Calculated properties

Q: What does r2SCAN+rVV10 give for PtSCl2 (#2) (-2.4% biaxial strain parallel to (100))?
A: The lattice parameter a is 4.133 Å, the unit-cell edge length b is 6.355 Å, the c-axis lattice parameter is 7.311 Å, the mass density is 5.533 g/cm3, the mean distance to the closest neighbouring atom is 2.193 Å and the minimum first-shell coordination distance d_min of Cl is 2.074 Å.

Task: estimate the r2SCAN result for PtSbS (#198) (at 6 GPa).
Answer: lattice parameter a 6.143 Å, mass density 9.995 g/cm3, mean distance to the closest neighbouring atom 2.513 Å, minimum first-shell coordination distance d_min of Sb 2.511 Å, maximum distance from Sb to its first-shell neighbors 2.610 Å and volume change -4.691 %
In experiments on PtSbS (ullmannite-type cubic, P213) at ambient pressure, a = 6.174 Å (300 K, powder X-ray diffraction).

Task: estimate the r2SCAN result for Sr2AuZn (#11) (-1.5% biaxial strain parallel to (001)).
Answer: lattice parameter a 6.202 Å, unit-cell edge length b 4.453 Å, c-axis lattice parameter 9.117 Å, mass density 6.062 g/cm3, mean distance to the closest neighbouring atom 2.979 Å and minimum first-shell coordination distance d_min of Zn 2.650 Å

Task: estimate the HSE06 result for La4AlGa3O12 (#2).
Answer: lattice parameter a 5.454 Å, unit-cell edge length b 5.479 Å, c-axis lattice parameter 7.724 Å, mass density 7.078 g/cm3 and mean distance to the closest neighbouring atom 2.035 Å

Task: estimate the PBEsol result for Fe2Pt3Pd2 (#12) (magnetic configuration: parallel).
Answer: lattice parameter a 8.964 Å, unit-cell edge length b 2.719 Å, c-axis lattice parameter 8.112 Å, mass density 15.36 g/cm3 and mean distance to the closest neighbouring atom 2.665 Å

Q: What does r2SCAN+D3(BJ) give for C24H16N2 (P21/c)?
A: The lattice parameter a is 17.20 Å, the unit-cell edge length b is 6.182 Å, the c-axis lattice parameter is 7.248 Å, the mass density is 1.442 g/cm3, the mean distance to the closest neighbouring atom is 1.151 Å and the ∠(a, c) of the conventional cell is 96.34 °.

Q: What does PBEsol give for ZnV2O4 (I41/amd) (at 2 GPa)?
A: The lattice parameter a is 5.829 Å, the c-axis lattice parameter is 8.364 Å, the mass density is 5.404 g/cm3, the mean distance to the closest neighbouring atom is 1.945 Å, the minimum first-shell coordination distance d_min of O is 1.927 Å and the maximum distance from O to its first-shell neighbors is 2.013 Å.
As measured, ZnV2O4 (I41/amd) at ambient pressure has a = 5.953, c = 8.374 Å (1.8 K, neutron powder diffraction). As measured, ZnV2O4 (spinel, Fd-3m) at ambient pressure has a density of 5.17 g/cm³ (X-ray density).

Task: estimate the r2SCAN result for SnGa4S7 (Pc).
Answer: lattice parameter a 7.308 Å, unit-cell edge length b 6.414 Å, c-axis lattice parameter 12.51 Å, mass density 3.672 g/cm3, mean distance to the closest neighbouring atom 2.295 Å and ∠(a, c) of the conventional cell 106.3 °
Measurements on it find a = 7.269, b = 6.361, c = 12.408 Å (293 K, X-ray diffraction, on the paper's own axes) and a density of 3.757 g/cm³ (monoclinic, calculated from X-ray cell).

Task: estimate the r2SCAN+D3(BJ) result for HfZr2S3Se3 (Cm) (+0.8% biaxial strain in the (001) plane).
Answer: lattice parameter a 19.43 Å, unit-cell edge length b 3.745 Å, c-axis lattice parameter 5.995 Å, mass density 5.282 g/cm3, mean distance to the closest neighbouring atom 2.594 Å and minimum first-shell coordination distance d_min of Zr 2.565 Å

Q: What does r2SCAN give for MgVF6 (C2/m) (-1% biaxial strain in the (100) plane)?
A: The lattice parameter a is 17.16 Å, the unit-cell edge length b is 5.392 Å, the c-axis lattice parameter is 7.423 Å, the mass density is 3.040 g/cm3, the mean distance to the closest neighbouring atom is 1.822 Å and the minimum first-shell coordination distance d_min of F is 1.758 Å.

Q: What does PBEsol give for Fe2Ni9As (#123)?
A: The lattice parameter a is 3.505 Å, the c-axis lattice parameter is 10.53 Å, the mass density is 9.177 g/cm3 and the mean distance to the closest neighbouring atom is 2.461 Å.

Task: estimate the r2SCAN+D3(BJ) result for MoSe2 (#11) (-2.4% biaxial strain parallel to (001)).
Answer: lattice parameter a 5.795 Å, unit-cell edge length b 3.205 Å, c-axis lattice parameter 6.715 Å, mass density 6.766 g/cm3, mean distance to the closest neighbouring atom 2.521 Å and minimum first-shell coordination distance d_min of Se 2.488 Å
Measurements on unstrained MoSe2 (2H, P63/mmc) find a density of 6.9 g/cm³.